Calculated properties

Task: estimate the GGA-PBEsol result for rhombohedral Sc2Co3Ga in No. 166 (remark: without LO-TO splitting).
Answer: top zone-centre optical mode 352 cm^-1

Q: What does GGA-PBEsol give for tetragonal AgCuIn2Te4 in No. 121 ((001) biaxial strain, ε = -1%)?
A: The E_strain is 0.987 meV atom⁻¹ and the average in-plane normal stress (+ tensile, − compressive) is -0.511 GPa.

Q: What does GGA-PBEsol give for rhombohedral Ge2Si2C in No. 160 ((0001) biaxial strain, ε = -1.2%) (remark: without LO-TO splitting)?
A: The top zone-centre optical mode is 750 cm^-1.

Task: estimate the HSE result for cubic CaMnCr4Se8 in No. 216 (-1% axial strain in the [111] direction).
Answer: calculated bandgap 1.29 eV

Task: estimate the HSEsol result for cubic ZnRh2 in No. 227.
Answer: volume 14.6 Å³ per atom

Task: estimate the r²SCAN result for trigonal TlCdAsCl6 in No. 149 (in the TlCdSbCl6 lattice).
Answer: calculated lowest direct bandgap 3.470 eV

Task: estimate the r²SCAN result for rhombohedral CdCN2 in No. 166 ((11-20) biaxial strain, ε = +0.8%).
Answer: volume 13.4 Å³ per atom
In experiments on unstrained CdCN2 (R-3m), the volume is 13.10 Å³/atom (diffraction).

Q: What does LDA give for trigonal In2PBi in No. 156?
A: The ΔH_f is -0.01 eV/atom.

Q: What does GFN1-xTB (tight binding) give for Ga3AlN4 in I-42m (-1.2% biaxial strain in the (001) plane)?
A: The volume is 12.6 Å³ per atom.

Q: What does PBEsol+D3(BJ) give for K2Mg2AsBi in P4mm?
A: The calculated lowest direct bandgap is 0.608 eV.

Task: estimate the r²SCAN result for Cs3Ag2Cl in P4/mmm.
Answer: harmonic mean of the directional hole effective masses 0.209 m_0

Task: estimate the HSE result for monoclinic BiInS3 in No. 11 ((010) biaxial strain, ε = +0.8%).
Answer: calculated lowest direct bandgap 2.385 eV
When BiInS3 (Pnma) is measured, the band gap is 1.3 eV (film, 500 nm, optical absorption).